First-principles data

| crystal | space group | functional | remark | mean atomic volume [Å³ per atom] | observed |
|---|---|---|---|---|---|
| monoclinic Ge2BiSbSe5 | Cm | r2SCAN meta-GGA | - | 27.5 | - |
| hexagonal Nb3Pd2Al3 | P-62m | DFT (PBEsol) | - | 16.6 | - |
| triclinic C16N8H48BrCl3 | P1 | DFT (PBEsol) | doubtful: the cell isn't fully relaxed | 8.7 | - |
| tetragonal Ba4LaO5 | I4 | SevenNet-0 (machine-learned potential) | - | 21.4 | - |
| high-temperature hexagonal BaAl2O4 | - | DFT (PBEsol) | - | 14.8 | volume = 14.82 Å³/atom (diffraction) |
| rhombohedral GaP | R-3m | r2SCAN meta-GGA | - | 20.3 | GaP (F-43m): volume = 20.24 Å³/atom (diffraction) |
| hexagonal Mo4InGeC2 | P-6m2 | DFT (PBEsol) | - | 13.7 | - |
| rhombohedral Y2CBr2 | R-3m | HSE06+D3 | - | 23.9 | - |
| ferroelectric CsH2AsO4 | - | SevenNet-l3i5 (machine-learned potential) | - | 16.8 | volume = 15.72 Å³/atom (diffraction) |
| MgPd6Zn5 | Cmmm | DFT (PBEsol) | - | 13.9 | - |
| rhombohedral In3Se | R-3m | r2SCAN meta-GGA | - | 26.8 | - |
| tetragonal Hf4Ta3NbN4 | I4mm | DFT (PBEsol) | - | 13.8 | - |